AlMoFe (P-3m1) by PBEsol (remark: not the ground state) => volume 13.4 Å³/atom
ordered FeRh$_3$Al$_{0.5}$Ga$_{1.5}$ (I4mm) by PBEsol => volume 13.2 Å³/atom
TaSi (Cmcm) by PBEsol => volume 15.0 Å³/atom
ordered TiTaSe$_{0.5}$S$_{0.5}$ (Imma) by r2SCAN+D3(BJ)-ATM => volume 17.7 Å³/atom
TiNbGaAl (Pmmm), +2% biaxial strain in the (100) plane by optB86b-vdW => volume 16.2 Å³/atom
YNa$_2$SbO$_4$ (P2/m) by r2SCAN => volume 14.0 Å³/atom
Pd$_3$Mo (R-3m) by EAM (force field) => volume 15.4 Å³/atom
gahnite (Al$_2$ZnO$_4$), -3% biaxial strain in the (110) plane by PET-MAD-S 1.6 (machine-learned potential) => volume 9.0 Å³/atom [experiment: unstrained Al2ZnO4 (Fd-3m): volume 9.44 Å³/atom (diffraction)]
WSrBa$_2$O$_6$ (R-3) by PBEsol => volume 15.6 Å³/atom
AsSeI (P3m1) by r2SCAN+D3(BJ) => volume 28.6 Å³/atom [experiment: AsSeI (P21/c): volume 30.09 Å³/atom (diffraction)]
Sn$_3$Ti$_2$S$_7$Se$_3$ (P3m1), -0.75% uniaxial strain along [11-20] by PET-OMAD-S+D3(BJ) (machine-learned potential) (remark: doubtful) => volume 20.2 Å³/atom
Pd$_2$CoAgAs$_2$ (P-4m2) by r2SCAN+rVV10 => volume 15.5 Å³/atom
Ga$_2$CuAsS$_2$ (I-4m2) by HSE06 => volume 20.3 Å³/atom
MgCa$_2$O$_3$ (P-3m1) by WC => volume 12.1 Å³/atom
Na$_4$FrBr$_5$ (Immm) by mBEEF => volume 32.2 Å³/atom
Ge$_4$SiC$_3$ (P3m1) by GFN1-xTB (tight binding) => volume 15.5 Å³/atom
Cu$_2$AgIr (P4/mmm), at 10 GPa by HISS => volume 13.1 Å³/atom
K$_2$Ca$_2$SbBi (P4mm) by HISS+SOC => volume 40.3 Å³/atom
TiSSe (Pmn2$_1$) by rVV10 => volume 21.5 Å³/atom
MgCa$_4$Te$_4$S (Immm) by r2SCAN => volume 29.5 Å³/atom
Ga$_2$In$_5$P$_3$As$_4$ (R3m) by r2SCAN => volume 25.7 Å³/atom
FeSi$_4$ (Fmmm) by PBEsol => volume 13.9 Å³/atom
ordered AgTe$_{0.5}$S$_{0.5}$ (Cmc2$_1$) by PET-OMAD-S (machine-learned potential) => volume 23.6 Å³/atom
Cd5ZnSeS3Te2 (Cm) by PBEsol => volume 27.2 Å³/atom
Cu$_2$IrTi (P4/mmm) by LDA => volume 12.7 Å³/atom
NiIn4Cu2 (I4/mmm) by PBEsol => volume 17.6 Å³/atom
AlNi$_2$ (Cmc2$_1$), at 2.5 GPa by r2SCAN => volume 11.5 Å³/atom
Bi3AlS6 (R3m) by rVV10 => volume 24.8 Å³/atom
W$_2$ZrTa$_3$ (P4/mmm), +2% uniaxial strain along [001] by PBEsol => volume 17.7 Å³/atom
Mo$_2$NbTaC$_3$ (R3m) by SOGGA => volume 11.5 Å³/atom
AgCu$_3$Nb$_6$ (Amm2), -0.75% biaxial strain in the (010) plane by r2SCAN => volume 16.0 Å³/atom
LiBSe2 (I-42d), at 4.5 GPa by r2SCAN+D3(BJ) => volume 16.3 Å³/atom